Computed values

When Sn2Hf3S3Se7 in P3m1 is calculated with M06-HF, the calculated smallest direct gap is 6.202 eV.

When ordered Sn0.5Ge0.5As0.75P0.25 in C2 is calculated with DFT-r2SCAN, the volume is 24.8 Å³ per atom.

We ran DFT-r2SCAN on NbC (niobium carbide) in Immm and found that its elastic Debye temperature is 758.6 K. Measurements on NbC (Fm-3m) find a Debye temperature of 790 K (calorimetric, T³ term of the low-temperature heat capacity).

When VSi2C3 in Cmc21 (Cmc21 order with 33% unlike pairs) is calculated with DFT-r2SCAN, the density of states within about 0.4 eV of the Fermi level is 0.288 states/eV per atom and the energy relative to the Cmc21 order with 44% unlike pairs is -37.22 meV/atom.

When Ba2AlNbO6 in Fm-3m (+2% biaxial strain in the (111) plane) is calculated with HSE06+BSE, the binding energy of the lowest direct exciton is 0.733 eV and the refractive index at 589 nm with excitons is 2.256.

When SnO in Pmn21 (-1.5% biaxial strain in the (100) plane, other dimensions held) is calculated with TASK, the hole mass (harmonic mean over directions) is 0.747 m_e.

When LuPo (lutetium polonide) in P63/mmc is calculated with DFT-r2SCAN, the volume is 30.3 Å³ per atom. In the lab, LuPo (Fm-3m) shows a volume of 29.20 Å³/atom (diffraction).

When W2Pd2AgAu in Imma is calculated with DFT-r2SCAN, the density is 15.34 g/cm³, the mean distance to the nearest neighbour is 2.742 Å, the lattice constant a is 3.925 Å, the lattice constant b is 3.926 Å, the lattice constant c is 24.88 Å and the mean distance from the Pd site to its 12 nearest neighbours is 2.803 Å.

When Mn2BeMgTe4 in R3m is calculated with HSE12s (remark: not the ground state), the net magnetic moment is 1.25 μB per atom.

We ran MACE-MPA-0 (machine-learned potential) on Ti3Ni in Pm-3n and found that its formation energy is -0.18 eV per atom.

When Au3Cu3Ni2 in P2/m is calculated with DFT-PBEsol, the density of states within about 0.2 eV of the Fermi level is 0.604 states/eV per atom, the spin polarisation near the Fermi level is -16.98 % and the largest spin moment on one atom is 0.190 μB.

When Au4TiMg in Cmmm is calculated with DFT (LDA), the density of states within about 0.2 eV of the Fermi level is 0.371 states/eV per atom.

When LuOH in F-43m is calculated with DFT-PBEsol, the static dielectric constant is 15.9.

We ran DFT-r2SCAN on Al2Sc2YN5 in R3m and found that its formation energy is -1.72 eV per atom.

We ran SevenNet-l3i5 (machine-learned potential) on Ti3MoCo2Cu2 in P4mm (remark: without LO-TO splitting) and found that its highest zone-center phonon frequency is 289 cm⁻¹.

We ran DFT-PBEsol on Cd3Y2Si2 in C2/m and found that its bulk modulus is 81 GPa.

When SnSi5C6 in R3 (-3% uniaxial strain along [0001]) is calculated with DFT-r2SCAN, the mean transverse strain is 0.325 %.

When cubic LaFeO3 in Pm-3m is calculated with revTPSS, the density of states within about 0.2 eV of the Fermi level is 0.493 states/eV per atom, the spin polarisation near the Fermi level is -60.86 % and the largest spin moment on one atom is 2.551 μB. Experiment gives LaFeO3 (Pnma) an ordered moment of 4.65 μB (for Fe, 43 K, neutron powder diffraction).

When C4H24Cl2N8NiO8Te4 in P-1 is calculated with MGGAC, the net magnetic moment is 0.00 μB per atom.

When FeCr5 in Cmmm is calculated with MEAM (force field), the bulk modulus is 192 GPa.

When PtYbAs in P-62m (at 6 GPa) is calculated with DFT-r2SCAN (remark: doubtful: two programs disagree under PBEsol), the lattice constant a is 6.634 Å and the lattice constant c is 4.200 Å.

When C6H12N2PdS4 in P-1 is calculated with r2SCAN+D3(BJ), the hole mass (harmonic mean over directions) is 2.494 m_e.

We ran DFT-HSE06 on B27 titanium monosilicide (+1.5% shear strain between [010] and [001]) and found that its calculated band gap is 0.00 eV. Measurements on unstrained TiSi (Pnma) find a band gap of 0 eV (metallic, no gap).

We ran DFT-HSE06 on CoCaS2O8 in C2/m and found that its shortest distance from O to its first shell of neighbours is 1.446 Å and its longest distance from O to its first shell of neighbours is 1.481 Å.